| crystal | space group | method | remark | result | experiment |
|---|---|---|---|---|---|
| HfTiV$_{2}$O$_{8}$ | Pm, monoclinic | MACE-MPA-0 (machine-learned potential) | - | polycrystalline shear modulus in the Voigt-Reuss-Hill approximation 22.56 GPa; modulus of elasticity (Hill average) 61.67 GPa; highest Gamma-point phonon wavenumber of the calculated cell 868.4 cm-1; excess enthalpy over a mechanical mixture of Pmc21 TiVO$_{4}$ and Pmc21 HfVO$_{4}$ 3.612 meV per atom; ν$_{H}$ 0.367; isotropic aggregate V$_{P}$ 5.521 km s⁻¹ | - |
| Ge-I | - | DFT-PBE | - | polycrystalline shear modulus in the Voigt-Reuss-Hill approximation 42.72 GPa; modulus of elasticity (Hill average) 103.2 GPa; C$_{11}$ 102.4 GPa; C$_{12}$ 37.01 GPa; C$_{44}$ 51.09 GPa; ν$_{H}$ 0.208 | shear modulus = 53.82 GPa (cubic, 298 K), Young's modulus = 141 GPa (single crystal), C11 = 128.53 GPa (single crystal, 293 K, high purity), C12 = 47.9 GPa (diamond, single crystal), C44 = 67.1 GPa (diamond structure), Poisson's ratio = 0.278 (cubic) |
| CdHg3Te4 | P-43m | Stillinger-Weber (force field) | - | polycrystalline shear modulus in the Voigt-Reuss-Hill approximation 15.72 GPa; modulus of elasticity (Hill average) 41.96 GPa; excess enthalpy over a mechanical mixture of F$\bar{4}$3m HgTe and F$\bar{4}$3m CdTe 0.013 meV per atom; ν$_{H}$ 0.335; isotropic aggregate V$_{P}$ 2.901 km s⁻¹; transverse wave speed c$_{T}$ in a polycrystalline solid 1.445 km s⁻¹ | - |
| Li$_{3}$NbS$_{4}$ | P$\bar{4}$3m, cubic | DFT-PBE | - | polycrystalline shear modulus in the Voigt-Reuss-Hill approximation 6.30 GPa; modulus of elasticity (Hill average) 15.68 GPa; C$_{11}$ 28.24 GPa; C$_{12}$ 1.19 GPa; C$_{44}$ 3.57 GPa; ν$_{H}$ 0.244 | - |
| Ni$_{3}$Al$_{4}$ | C2/m, monoclinic | MEAM (force field) | doubtful: it relaxed to a cell whose proportions differ from the given one's by over 8% | polycrystalline shear modulus in the Voigt-Reuss-Hill approximation 45.69 GPa; modulus of elasticity (Hill average) 120.9 GPa | - |
| Zn$_{3}$HgTe$_{4}$ | P$\bar{4}$3m, cubic | DFT-PBEsol | - | polycrystalline shear modulus in the Voigt-Reuss-Hill approximation 20.61 GPa; modulus of elasticity (Hill average) 53.91 GPa; excess enthalpy over a mechanical mixture of F$\bar{4}$3m HgTe and F$\bar{4}$3m ZnTe 10.35 meV per atom; ν$_{H}$ 0.308; isotropic aggregate V$_{P}$ 3.410 km s⁻¹; transverse wave speed c$_{T}$ in a polycrystalline solid 1.797 km s⁻¹ | - |
| Ga$_{4}$ScAlN$_{6}$ | Cm, monoclinic | r2SCAN+D3(BJ) | - | polycrystalline shear modulus in the Voigt-Reuss-Hill approximation 91.07 GPa; modulus of elasticity (Hill average) 235.7 GPa; highest Gamma-point phonon wavenumber of the calculated cell 750.6 cm-1; excess enthalpy over a mechanical mixture of Cm Ga$_{2}$AlN$_{3}$ and Cm Ga$_{2}$ScN$_{3}$ 8.496 meV per atom; ν$_{H}$ 0.294; isotropic aggregate V$_{P}$ 7.748 km s⁻¹ | - |
| YInAl$_{2}$O$_{6}$ | R3, rhombohedral | MACE-MPA-0 (machine-learned potential) | - | polycrystalline shear modulus in the Voigt-Reuss-Hill approximation 78.01 GPa; modulus of elasticity (Hill average) 203.8 GPa; highest Gamma-point phonon wavenumber of the calculated cell 671.5 cm-1; ν$_{H}$ 0.306; isotropic aggregate V$_{P}$ 7.319 km s⁻¹; transverse wave speed c$_{T}$ in a polycrystalline solid 3.870 km s⁻¹ | - |
| TaNbCS | Imm2, orthorhombic | MACE-MPA-0 (machine-learned potential) | - | polycrystalline shear modulus in the Voigt-Reuss-Hill approximation 90.51 GPa; modulus of elasticity (Hill average) 234.2 GPa; ν$_{H}$ 0.294; isotropic aggregate V$_{P}$ 5.648 km s⁻¹; transverse wave speed c$_{T}$ in a polycrystalline solid 3.051 km s⁻¹; θ$_{D}$ from elastic constants 425.0 K | - |
| In$_{2}$Ga$_{2}$AlAs$_{5}$ | Cm, monoclinic | SevenNet-l3i5 (machine-learned potential) | - | polycrystalline shear modulus in the Voigt-Reuss-Hill approximation 26.88 GPa; modulus of elasticity (Hill average) 69.46 GPa; ν$_{H}$ 0.292; calculated Vickers hardness (empirical relation) 4.059 GPa; isotropic aggregate V$_{P}$ 4.313 km s⁻¹; transverse wave speed c$_{T}$ in a polycrystalline solid 2.338 km s⁻¹ | - |
| MgPtMnO$_{4}$ | Imma, orthorhombic | PET-OMat-S (machine-learned potential) | - | polycrystalline shear modulus in the Voigt-Reuss-Hill approximation 44.03 GPa; modulus of elasticity (Hill average) 118.7 GPa; highest Gamma-point phonon wavenumber of the calculated cell 613.0 cm-1; ν$_{H}$ 0.348; isotropic aggregate V$_{P}$ 5.329 km s⁻¹; transverse wave speed c$_{T}$ in a polycrystalline solid 2.571 km s⁻¹ | - |
| CsKNaAlH$_{6}$ | F$\bar{4}$3m, cubic | PET-OMat-S (machine-learned potential) | - | polycrystalline shear modulus in the Voigt-Reuss-Hill approximation 16.90 GPa; modulus of elasticity (Hill average) 41.62 GPa; highest Gamma-point phonon wavenumber of the calculated cell 1443 cm-1; excess enthalpy over a mechanical mixture of Fm$\bar{3}$m Cs$_{2}$NaAlH$_{6}$ and Fm$\bar{3}$m K$_{2}$NaAlH$_{6}$ 9.383 meV per atom; ν$_{H}$ 0.231; isotropic aggregate V$_{P}$ 4.361 km s⁻¹ | - |
| GdYIn2O6 | Cm | SevenNet-0 (machine-learned potential) | - | polycrystalline shear modulus in the Voigt-Reuss-Hill approximation 26.83 GPa; modulus of elasticity (Hill average) 74.47 GPa; highest Gamma-point phonon wavenumber of the calculated cell 585.1 cm-1 | - |
| Rb$_{2}$KNaS$_{6}$ | Cm, monoclinic | MACE-MPA-0+D3(BJ) (machine-learned potential) | - | polycrystalline shear modulus in the Voigt-Reuss-Hill approximation 8.51 GPa; modulus of elasticity (Hill average) 22.43 GPa; highest Gamma-point phonon wavenumber of the calculated cell 459.6 cm-1; ν$_{H}$ 0.319; isotropic aggregate V$_{P}$ 3.510 km s⁻¹; transverse wave speed c$_{T}$ in a polycrystalline solid 1.811 km s⁻¹ | - |
| Rb$_{2}$H$_{4}$ZnCdO$_{2}$I$_{6}$ | P1, triclinic | MACE-MPA-0 (machine-learned potential) | - | polycrystalline shear modulus in the Voigt-Reuss-Hill approximation 2.43 GPa; modulus of elasticity (Hill average) 6.41 GPa; highest Gamma-point phonon wavenumber of the calculated cell 3531 cm-1; excess enthalpy over a mechanical mixture of Cc RbH$_{2}$CdOI$_{3}$ and Cc RbH$_{2}$ZnOI$_{3}$ -0.419 meV per atom; ν$_{H}$ 0.318; isotropic aggregate V$_{P}$ 1.597 km s⁻¹ | - |
| AlInO$_{3}$ | R3c, rhombohedral | MACE-MPA-0 (machine-learned potential) | - | polycrystalline shear modulus in the Voigt-Reuss-Hill approximation 91.29 GPa; modulus of elasticity (Hill average) 231.7 GPa; C$_{11}$ 344.4 GPa; C$_{12}$ 148.3 GPa; C$_{13}$ 84.77 GPa; C$_{33}$ 231.6 GPa | - |
| zinc-blende SiGe | - | DFT-PBEsol | - | polycrystalline shear modulus in the Voigt-Reuss-Hill approximation 57.17 GPa; modulus of elasticity (Hill average) 138.8 GPa; C$_{11}$ 137.8 GPa; C$_{12}$ 52.43 GPa; C$_{44}$ 69.50 GPa | - |
| coloradoite (HgTe) | - | DFT-PBEsol | doubtful | polycrystalline shear modulus in the Voigt-Reuss-Hill approximation 11.49 GPa; modulus of elasticity (Hill average) 31.59 GPa; C$_{11}$ 50.22 GPa; C$_{12}$ 37.96 GPa; C$_{44}$ 17.47 GPa; ν$_{H}$ 0.375 | shear modulus = 14.6 GPa (290 K, Hill average from single-crystal stiffnesses), Young's modulus = 39.4 GPa (290 K, Hill average from single-crystal stiffnesses), C11 = 54.1 GPa (300 K), C12 = 36.6 GPa (zinc blende, 300 K), C44 = 20.4 GPa (single crystal, 290 K), Poisson's ratio = 0.344 (isotropic average of measured elastic constants) |
| K$_{5}$Sr$_{2}$Sb$_{3}$ | I4/mmm, tetragonal | DFT-PBEsol | - | polycrystalline shear modulus in the Voigt-Reuss-Hill approximation 10.60 GPa; modulus of elasticity (Hill average) 26.41 GPa; C$_{11}$ 32.76 GPa; C$_{12}$ 11.55 GPa; C$_{13}$ 10.50 GPa; C$_{33}$ 26.44 GPa | - |
| GaAlPSb | P222$_{1}$, orthorhombic | DFT-PBEsol | - | polycrystalline shear modulus in the Voigt-Reuss-Hill approximation 37.23 GPa; modulus of elasticity (Hill average) 93.95 GPa; ν$_{H}$ 0.262; calculated Vickers hardness (empirical relation) 5.621 GPa; isotropic aggregate V$_{P}$ 5.201 km s⁻¹; transverse wave speed c$_{T}$ in a polycrystalline solid 2.954 km s⁻¹ | - |
| Ba$_{2}$AlSb | Amm2, orthorhombic | PET-OMat-S (machine-learned potential) | - | polycrystalline shear modulus in the Voigt-Reuss-Hill approximation 15.28 GPa; modulus of elasticity (Hill average) 38.78 GPa; ν$_{H}$ 0.269; isotropic aggregate V$_{P}$ 3.241 km s⁻¹; transverse wave speed c$_{T}$ in a polycrystalline solid 1.823 km s⁻¹; θ$_{D}$ from elastic constants 179.3 K | - |
| Cu$_{2}$NiO$_{4}$ | Imma, orthorhombic | SevenNet-0 (machine-learned potential) | doubtful: it relaxed to a cell whose proportions differ from the given one's by over 8% | polycrystalline shear modulus in the Voigt-Reuss-Hill approximation 19.42 GPa; modulus of elasticity (Hill average) 55.42 GPa; highest Gamma-point phonon wavenumber of the calculated cell 495.2 cm-1; excess enthalpy over a mechanical mixture of Fd$\bar{3}$m Ni$_{3}$O$_{4}$ and Fd$\bar{3}$m Cu$_{3}$O$_{4}$ -20.42 meV per atom; ν$_{H}$ 0.427; isotropic aggregate V$_{P}$ 5.130 km s⁻¹ | - |
| SrCaMg$_{4}$ | P6$_{3}$mc, hexagonal | PET-MAD-S 1.6 (machine-learned potential) | - | polycrystalline shear modulus in the Voigt-Reuss-Hill approximation 17.77 GPa; modulus of elasticity (Hill average) 43.36 GPa; highest Gamma-point phonon wavenumber of the calculated cell 250.3 cm-1; excess enthalpy over a mechanical mixture of P63/mmc SrMg$_{2}$ and P63/mmc CaMg$_{2}$ 1.830 meV per atom; ν$_{H}$ 0.220; isotropic aggregate V$_{P}$ 4.913 km s⁻¹ | - |
| HfVPt$_{5}$NiSi$_{8}$ | Pm, monoclinic | SevenNet-l3i5 (machine-learned potential) | - | polycrystalline shear modulus in the Voigt-Reuss-Hill approximation 38.62 GPa; modulus of elasticity (Hill average) 107.2 GPa; highest Gamma-point phonon wavenumber of the calculated cell 407.4 cm-1; excess enthalpy over a mechanical mixture of Pm Hf$_{2}$Pt$_{5}$NiSi$_{8}$ and Pm V$_{2}$Pt$_{5}$NiSi$_{8}$ -13.01 meV per atom; ν$_{H}$ 0.388; isotropic aggregate V$_{P}$ 4.537 km s⁻¹ | - |
| Rb$_{2}$CdI$_{4}$ | I4/mmm, tetragonal | PET-MAD-S 1.6 (machine-learned potential) | - | polycrystalline shear modulus in the Voigt-Reuss-Hill approximation 3.81 GPa; modulus of elasticity (Hill average) 10.41 GPa; C$_{11}$ 28.97 GPa; C$_{12}$ 1.45 GPa; C$_{13}$ 7.03 GPa; C$_{33}$ 26.25 GPa | - |
| YZnSiN3 | Cc | PET-OMat-S (machine-learned potential) | - | polycrystalline shear modulus in the Voigt-Reuss-Hill approximation 68.80 GPa; modulus of elasticity (Hill average) 179.2 GPa; ν$_{H}$ 0.303; isotropic aggregate V$_{P}$ 7.030 km s⁻¹; transverse wave speed c$_{T}$ in a polycrystalline solid 3.740 km s⁻¹; θ$_{D}$ from elastic constants 534.3 K | - |
| CuHfZr | C2/m, monoclinic | SevenNet-l3i5 (machine-learned potential) | doubtful: it relaxed to a cell whose proportions differ from the given one's by over 8% | polycrystalline shear modulus in the Voigt-Reuss-Hill approximation 17.78 GPa; modulus of elasticity (Hill average) 50.18 GPa; highest Gamma-point phonon wavenumber of the calculated cell 190.8 cm-1; excess enthalpy over a mechanical mixture of C2/m CuZr$_{2}$ and C2/m CuHf$_{2}$ 5.747 meV per atom | - |
| PdNiGeSi | Pmn21 | SevenNet-l3i5 (machine-learned potential) | - | polycrystalline shear modulus in the Voigt-Reuss-Hill approximation 33.54 GPa; modulus of elasticity (Hill average) 93.39 GPa | - |
| LuBiAl$_{2}$O$_{6}$ | R3, rhombohedral | SevenNet-0 (machine-learned potential) | - | polycrystalline shear modulus in the Voigt-Reuss-Hill approximation 85.48 GPa; modulus of elasticity (Hill average) 213.8 GPa; highest Gamma-point phonon wavenumber of the calculated cell 712.8 cm-1; excess enthalpy over a mechanical mixture of R3c BiAlO$_{3}$ and R3c LuAlO$_{3}$ 21.66 meV per atom; ν$_{H}$ 0.250; isotropic aggregate V$_{P}$ 5.586 km s⁻¹ | - |
| Rh$_{3}$Co$_{7}$Ru$_{2}$ | P321, trigonal | SevenNet-0 (machine-learned potential) | - | polycrystalline shear modulus in the Voigt-Reuss-Hill approximation 49.76 GPa; modulus of elasticity (Hill average) 139.6 GPa; highest Gamma-point phonon wavenumber of the calculated cell 253.4 cm-1; excess enthalpy over a mechanical mixture of P$\bar{6}$m2 RhCo$_{3}$ and P$\bar{6}$m2 RhRu$_{3}$ 58.05 meV per atom; ν$_{H}$ 0.403; isotropic aggregate V$_{P}$ 5.432 km s⁻¹ | - |
| Al$_{2}$CS | R3m, rhombohedral | PET-OMat-S (machine-learned potential) | - | polycrystalline shear modulus in the Voigt-Reuss-Hill approximation 61.15 GPa; modulus of elasticity (Hill average) 150.7 GPa; C$_{11}$ 217.5 GPa; C$_{12}$ 62.00 GPa; C$_{13}$ 32.48 GPa; C$_{33}$ 167.5 GPa | - |
| sphalerite-type CdSe | - | DFT-PBEsol | - | polycrystalline shear modulus in the Voigt-Reuss-Hill approximation 15.61 GPa; modulus of elasticity (Hill average) 42.62 GPa; C$_{11}$ 64.57 GPa; C$_{12}$ 46.56 GPa; C$_{44}$ 22.57 GPa; highest Gamma-point phonon wavenumber of the calculated cell 183.5 cm-1 | CdSe (F-43m): Young's modulus = 53 GPa (film, on GaSb (211)B substrate, nanoindentation); CdSe (P63mc): shear modulus = 15.3 GPa |